| Formula | Space group | System | Method | Remark | Result | measured |
|---|---|---|---|---|---|---|
| Ag₆SnZn₆ | C2/m, monoclinic | Vac_Ag (q = 0) (site 1 of 3), 26-atom simulation cell | r2SCAN+SOC | - | N(E) within ~0.4 eV of EF 0.274 states/eV per atom | - |
| Hf₂SSe₇Ti₂ | P3m1, trigonal | Ti_Hf (q = 0) (next to 3 S and 3 Se), 36-atom simulation cell | HISS | - | N(E) within ~0.4 eV of EF 0.022 states/eV per atom | - |
| In4Al2P3As3 | Pmm2 | S substituting for P (site 2 of 3), 1 in 6 | r2SCAN+D3(BJ)+SOC | - | energy of substitution 0.4 eV | - |
| Pb6SSe2Te3 | P3m1 | - | HSE06 | - | calculated largest eigenvalue gap in the neighborhood of the Fermi level 0.846 eV; calculated HOMO-LUMO gap 0.846 eV | - |
| Hf4BN2 | Cmcm | P substituting for N, 1 in 12 | r2SCAN | - | N(E) within ~0.4 eV of EF 0.347 states/eV per atom | - |
| LiInSi2O6 | C2/c | - | r2SCAN | - | V/N 11 Å³ per atom | volume 11.19 Å³/atom (diffraction) |
| AlO₆TaZr | P4₂nm, tetragonal | Oᵢ (q = 0), relative to the pure elements, supercell of 36 atoms | PBEsol | - | defect formation enthalpy ΔHf 1.1 eV | - |
| HgSSe₃TeZn₄ | Pm, monoclinic | - | PET-OMat-S+D3(BJ) (machine-learned potential) | - | formation energy per atom -0.5 eV per atom | - |
| AsSb₄Y₅ | I4/mmm, tetragonal | - | PBEsol | without LO-TO splitting | highest phonon wavenumber at q = 0 (without LO–TO splitting) 196 cm⁻¹ | - |
| Ti2RhNiSb2 | R3m | (11-20) surface, 10.5 Å film | r2SCAN | - | N(E) within ~0.2 eV of EF 0.259 states/eV per atom; degree of spin polarisation around EF -28.67 %; largest on-site spin moment 0.644 Bohr magnetons | - |
| FH₃Mg₈N₄ | R3̄m, rhombohedral | - | PBEsol | doubtful: the cell and its end members may not have kept one structure | E_mix (ref. Mg₂NF and Mg₂NH, both Fd3̄m) 4.009 meV per atom | - |
| Ge₂Si₃Sn | I4̄m2, tetragonal | (100) surface plane, 8.0 Å thick hydrogen-passivated film | HISS | - | electron affinity (EA) 3.2 eV | - |